DFT results

At the HSE06 level, Sc₃Ru₂Zn (P4/mmm, #123) shows a volume of 17.3 Å³/atom. According to r2SCAN+D4, Cs₂La₂ZnCdTe₆ (Amm2, #38) (remark: doubtful: it includes the strain energy of another functional's geometry) has an energy of formation of -1.37 eV/atom. At the PBEsol level, RbKCaSnO₄ (P2/m, #10) (under biaxial strain of +3% in the (001) plane) shows a volume of 15.9 Å³/atom. At the N12 level, CaRu₂Ge₂ (I4/mmm, #139) shows a volume of 17.6 Å³/atom. According to r2SCAN, Sc₂SiGeO₇ (Cm, #8) has a lattice constant a of 6.527 Å, a lattice constant b of 8.599 Å, a lattice constant c of 4.809 Å, a density of 3.817 g/cm³, a mean distance to the nearest neighbour of 1.746 Å and a β of the conventional cell of 102.7 °. According to r2SCAN, Lu₂O₂Se (P3̄m1, #164) has a lattice constant a of 3.742 Å, a lattice constant c of 6.681 Å, a density of 9.448 g/cm³ and a mean distance to the nearest neighbour of 2.366 Å. Experimentally, it has a = 3.741 Å (single crystal, 100 K, single-crystal X-ray diffraction). According to TM, BaSrCa₂P₂O (I4mm, #107) (-1% strain applied along the [001] axis) has an energy relative to the unstrained cell of 0.824 meV/atom and a uniaxial stress, positive in tension of -0.949 GPa. At the PBEsol level, C₂NbMo₃ (P3̄m1, #164) shows an elastic constant C33 of 479.8 GPa, an elastic constant C44 of 133.5 GPa, a highest zone-centre vibration of the computed cell of 687.4 cm⁻¹, an energy of mixing from CMo2 and CNb2 in the P-3m1 structure of -29.81 meV/atom, a Poisson's ratio (Hill average) of 0.264 and a longitudinal speed of sound in a polycrystal of 7.348 km/s. According to PET-MAD-S 1.6 (machine-learned potential), Cd₂Mg₂STeSe₂ (Amm2, #38) has a shear modulus (Hill average) of 16.42 GPa, a Young's modulus (Hill average) of 44.04 GPa, a highest zone-centre vibration of the computed cell of 310.9 cm⁻¹, an energy of mixing from Cd2Mg2SSe3 and Cd2Mg2STe3 in the Amm2 structure of 16.46 meV/atom, a Poisson's ratio (Hill average) of 0.341 and a longitudinal speed of sound in a polycrystal of 3.954 km/s. According to PET-OMAD-S (machine-learned potential), Mg₂CdO₃ (I4/mmm, #139) has a mean lattice thermal conductivity at 300 K of 5.492 W/(m K), a lattice thermal conductivity across the c axis at 300 K of 6.630 W/(m K), a lattice thermal conductivity along the c axis at 300 K of 3.217 W/(m K) and a mean lattice thermal conductivity at 300 K with a single isotope of each element of 5.559 W/(m K). According to PBEsol, TaNbMo₆ (P4/mmm, #123) (under biaxial strain of -1% in the (100) plane) (remark: without LO-TO splitting) has a top optical phonon of 268 cm-1. According to PET-OMAD-S (machine-learned potential), Sc₂Pd₃Sn₂ (R3m, #160) has an energy of formation of -0.91 eV/atom.